DFT results

When TiCsO₆I (No. 149) ((0001) plane strained biaxially by -1%) is calculated with LDA, the theoretical E_g is 1.96 eV.
Measurements on unstrained Al4C3 (R-3m) find a highest zone-centre phonon of 864.4 cm⁻¹ (powder, Raman). We ran MACE-MPA-0+D3(BJ) (machine-learned potential) on rhombohedral Al₄C₃ (No. 166) (under +5.4% shear between [0001] and [11-20]) (remark: without LO-TO splitting) and found that its top zone-centre optical mode is 794 cm⁻¹.
When HfCdF₆ (No. 225) is calculated with r²SCAN (remark: without LO-TO splitting), the top zone-centre optical mode is 657 cm⁻¹.
When Al₃Cr₈B (No. 89) is calculated with LDA, the volume is 11.5 Å3/atom.